Calculated properties

orthorhombic TlPSSe2 (#71) / HSE06 / volume per atom 29.3 Å3/atom
tetragonal Hf2Pd (#139) / PBEsol / volume per atom 18.7 Å3/atom; vs observed: volume = 19.48 Å³/atom (diffraction)